Compound, Symmetry, Case, Method, Theoretical band gap [eV], experiment
CaPPt, Pmc2_1, "(110) surface plane, slab thickness = 7.7 Å", HSE06 hybrid DFT, 0.29, -
Al5Ni4Ru, C2/m, "(110) surface plane, slab thickness = 7.7 Å", HSE12s, 0.00, -
Y2Ge5, Pmmn, "(100) surface, 7.8 Å film", DFT (PBEsol), 0.00, -
BaBiFMg, P4/nmm, -, HISS+SOC, 1.08, "band gap 0.9 eV (LaOAgS-type (1111) tetragonal, powder, diffuse reflectance)"